DFT results

1. TaNbRu₆ (#123), ε_biax = -1.6% in the (001) plane: PBE D(E) averaged from about 0.2 eV below to about 0.2 eV above EF 1.092 states/eV per atom
2. AuCuV₂Se₄ (#187): AM05 D(E) averaged from about 0.2 eV below to about 0.2 eV above EF 0.508 states/eV per atom
3. CrPSe₄, two-dimensional (2D) nanosheet, -2.4% equibiaxial in-plane strain: PBEsol total magnetic moment per atom 0.5 μB per atom
4. Ge₃N₄ (#220): PET-MAD-S 1.6 (machine-learned potential) VRH shear modulus G 110.3 GPa, VRH Young's modulus 280.6 GPa, elastic modulus C11 288.4 GPa, elastic modulus C12 164.2 GPa, elastic modulus C44 161.9 GPa, νH 0.273; vs experiment: Ge3N4 (γ, spinel, Fd-3m): shear modulus = 141 GPa (nanoindentation)
5. CuCo₂O₄ spinel, ε_biax = -0.8% in the (001) plane: PBE volume per atom 10 Å^3/atom
6. NbWSi4 (Amm2): PBE formation energy from the elements -0.2 eV/atom
7. Nb5Al2C3 (R-3m), +1.5% biaxial strain in the (0001) plane: PBEsol lattice constant a 3.139 Å, c-axis length 48.79 Å, ρ 6.633 g/cm3, mean nearest-neighbor separation 2.316 Å, d_min(C–first shell) 2.170 Å, largest C–ligand distance in the first coordination shell 2.235 Å
8. MoPt₂ (#71), ε_biax = -1.2% in the (001) plane: PET-OMAD-S (machine-learned potential) volume per atom 15 Å^3/atom; vs experiment: unstrained MoPt2 (Immm): volume = 14.77 Å³/atom (diffraction)
9. In2AlP3 (I-4m2): r2SCAN Debye temperature ΘD from the average sound velocity 359.1 K
10. ScNbO₄ (#115): LDA theoretical minimum vertical band gap 2.124 eV; vs experiment: ScNbO4 (monoclinic wolframite-type, P2/c): band gap = 4.8 eV (powder, UV-vis diffuse reflectance)
11. ScAlO3 (Cm): PBE (remark: doubtful: it includes the strain energy of another functional's geometry) formation energy from the elements -3.1 eV/atom
12. wurtzite InSb (P63mc): PET-OMat-S (machine-learned potential) lowest optical-branch frequency at the BZ center (negative for an imaginary mode) 30.50 cm^-1
13. BiSc₂GaN₄ (#12): PBEsol electron effective mass m* 0.88 m_e
14. InGaSTe (#6), ε_biax = +1.6% in the (001) plane: MACE-MPA-0 (machine-learned potential) volume per atom 31 Å^3/atom
15. InBPAs (#25): PW91 volume per atom 19 Å^3/atom
16. FePtNi2 (Pmm2): PBE (remark: doubtful: it includes the strain energy of another functional's geometry) formation energy from the elements -0.1 eV/atom